Formula	Symmetry	Functional	Remark	Electronic thermal conductivity by Wiedemann Franz at 300 K [W/(m K)]	Bulk over shear modulus	Longitudinal sound speed [km/s]	Transverse sound speed [km/s]	Mean sound speed [km/s]	Debye temperature [K]	Minimum lattice thermal conductivity [W/(m K)]	experiment
tetragonal Ga₅Pd	I4/mcm	r2SCAN meta-GGA	metallic, and in good metals electrons carry most of the heat	33	1.98	4.44	2.44	2.72	315	0.78	Debye temperature 304 K (single crystal, calorimetric, T³ term of normal-state heat capacity)
tetragonal Cu₂Zr₃Hf	P4mm	r2SCAN meta-GGA	metallic, and in good metals electrons carry most of the heat	21	2.29	4.70	2.47	2.76	307	0.75	-
trigonal Nb₃TiGe₂C₂	P3m1	r2SCAN meta-GGA	metallic, and in good metals electrons carry most of the heat	20	2.22	6.48	3.43	3.84	473	1.3	-
tetragonal PdTbSb₂	P4/nmm	r2SCAN meta-GGA	metallic, and in good metals electrons carry most of the heat	17	2.44	3.59	1.85	2.07	215	0.49	-
cubic yttrium dodecaboride	Fm3̄m	r2SCAN meta-GGA	metallic, and in good metals electrons carry most of the heat	83	1.06	12.1	7.82	8.58	1274	3.8	Debye temperature 1040 K (cubic, approximate)
trigonal Pd₂LaSrAs₂	P3̄m1	r2SCAN meta-GGA	metallic, and in good metals electrons carry most of the heat	33	2.23	4.31	2.28	2.55	267	0.61	-
TiNb4Mo3	Pmmm	r2SCAN meta-GGA	metallic, and in good metals electrons carry most of the heat	39	3.34	5.66	2.62	2.95	343	0.92	-
orthorhombic In₂PtSr	Cmcm	r2SCAN meta-GGA	metallic, and in good metals electrons carry most of the heat	34	1.98	3.40	1.87	2.08	213	0.47	-
ε-FeSi-type nickel monosilicide	-	r2SCAN meta-GGA	metallic, and in good metals electrons carry most of the heat	21	4.44	6.39	2.66	3.01	401	1.3	NiSi (Pnma): Debye temperature 497 K (single crystal, calorimetric, T^3 term of the low-temperature specific heat)
cubic Bi₆Rh₇La₄	Im3̄m	r2SCAN meta-GGA	metallic, and in good metals electrons carry most of the heat	6.9	2.49	3.82	1.95	2.19	230	0.54	-
hexagonal Cu₆PdGe	P6̄m2	r2SCAN meta-GGA	metallic, and in good metals electrons carry most of the heat	84	3.31	4.85	2.25	2.54	327	0.97	-
rhombohedral PdNi₆Ca₃B₂	R3̄m	r2SCAN meta-GGA	metallic, and in good metals electrons carry most of the heat	39	2.02	5.58	3.04	3.40	423	1.1	-